First-principles data

PBEsol gives Zr5Ru [Cmmm] (remark: without LO-TO splitting) a highest optical phonon frequency at Γ of 210 1/cm.
PET-OMAD-S (machine-learned potential) gives anatase TiO2 [I4_1/amd, no. 141] (+1.6% strain applied along the [001] axis) (remark: without LO-TO splitting) a highest optical phonon frequency at Γ of 620 1/cm. As measured, unstrained TiO2 (anatase, I41/amd) has a highest zone-centre phonon of 639 cm⁻¹ (powder, Raman).
r²SCAN+rVV10 gives GeSbTe3 [P2_1/m, no. 11] (under 1 GPa pressure) (remark: without LO-TO splitting) a highest optical phonon frequency at Γ of 191 1/cm.
r2SCAN predicts that SrCaPt3Zn [R3m] (-0.75% uniaxial strain along [1-100]) (remark: without LO-TO splitting) has a highest optical phonon frequency at Γ of 218 1/cm.
PBEsol gives scheelite-type ZrGeO4 (under 5 GPa pressure) (remark: without LO-TO splitting) a highest optical phonon frequency at Γ of 784 1/cm. Experiment gives ZrGeO4 (I41/a) at ambient pressure a highest zone-centre phonon of 802 cm⁻¹ (powder, Raman spectroscopy).
HSE06 predicts that Cu3Au-type TiIr3 (under 2 GPa pressure) (remark: without LO-TO splitting) has a highest optical phonon frequency at Γ of 210 1/cm.
PET-OMat-S (machine-learned potential) predicts that Cu2NiPbO4 [P2/m, no. 10] (remark: not the ground state; without LO-TO splitting) has a highest optical phonon frequency at Γ of 644 1/cm.
r2SCAN gives BAl3P2Sb2 [Cm, no. 8] (remark: without LO-TO splitting) a highest optical phonon frequency at Γ of 568 1/cm.